DFT results

We ran r2SCAN on Na2O8PbSe2 (R-3m, no. 166) (remark: without LO-TO splitting) and found that its maximum zone-center phonon frequency (no LO-TO splitting) is 880 1/cm.
When the Nb-Ru compound Nb3Ru (P4/mmm, no. 123) is calculated with PBEsol, the C13 is 148.8 GPa, the C33 is 355.1 GPa, the C44 is 76.20 GPa, the ν_H is 0.349, the polycrystalline longitudinal elastic wave velocity v_l is 5.783 km/s and the transverse sound velocity v_t of the polycrystalline aggregate is 2.787 km/s.
When CaAg2As2 (calcium silver arsenide) (P-3m1, no. 164) is calculated with MACE-MPA-0 (machine-learned potential) (remark: doubtful: it relaxed to a cell whose proportions differ from the given one's by over 8%; without LO-TO splitting), the maximum zone-center phonon frequency (no LO-TO splitting) is 157 1/cm.
When ScHfN (scandium hafnium nitride) (P-6m2, no. 187) is calculated with PET-OMat-S (machine-learned potential), the C44 is 37.53 GPa, the ν_H is 0.273, the polycrystalline longitudinal elastic wave velocity v_l is 5.059 km/s, the transverse sound velocity v_t of the polycrystalline aggregate is 2.825 km/s and the Debye temperature derived from elastic moduli is 374.4 K.
We ran PBEsol on AlB3P2Sb2 (P3m1, no. 156) and found that its volume per atom is 16.9 Å3/atom.
We ran HISS on RbCO3 (R-3c) (on the lattice of CsCO3) and found that its theoretical band gap E_g is 0.00 eV.
We ran r2SCAN on AsNb8P7 (Cmm2, no. 35) ((010)-plane biaxial strain: -0.8%) and found that its volume per atom is 16.0 Å3/atom.
When rock-salt NZr (under uniaxial strain of -2.4% in the [001] direction) is calculated with LDA, the volume per atom is 11.4 Å3/atom. Measurements on unstrained NZr (Fm-3m) find a volume of 11.99 Å³/atom (diffraction).
When BiGa2O8Sb (Immm, no. 71) is calculated with r2SCAN, the volume per atom is 11.2 Å3/atom.
We ran MGGAC on Sr2NiAuP2 (P-6m2) and found that its DOS within ~0.2 eV of E_F is 0.275 states/eV per atom.
We ran PET-OMAD-S (machine-learned potential) on ZnTe (zinc telluride) (P3m1, no. 156) and found that its volume per atom is 28.0 Å3/atom. When ZnTe (F-43m) is measured, the volume is 28.08 Å³/atom (diffraction).
When TiGe (titanium germanide) (P4/mmm, no. 123) is calculated with PBEsol, the volume per atom is 16.8 Å3/atom.
When BiIn2O6Sb (Pmn21, no. 31) (+2% axial strain along [001] at fixed cross-section) is calculated with PBEsol (remark: without LO-TO splitting), the maximum zone-center phonon frequency (no LO-TO splitting) is 544 1/cm.
When rock-salt CTi (Fm-3m, no. 225) (under uniaxial strain of +2% in the [111] direction) is calculated with HISS, the volume per atom is 10.0 Å3/atom. Experiment gives unstrained CTi (Fm-3m) a volume of 10.13 Å³/atom (diffraction).
When stannite Cu2GeHgS4 (under +1.12% shear between [001] and [110]) is calculated with PBEsol (remark: without LO-TO splitting), the maximum zone-center phonon frequency (no LO-TO splitting) is 367 1/cm.
When YSi2 (yttrium silicide) (P6/mmm, no. 191) (under uniaxial strain of +0.8% in the [0001] direction) is calculated with HSE06, the lowest q = 0 optical phonon frequency ν_opt (minus sign if imaginary) is 108.7 1/cm.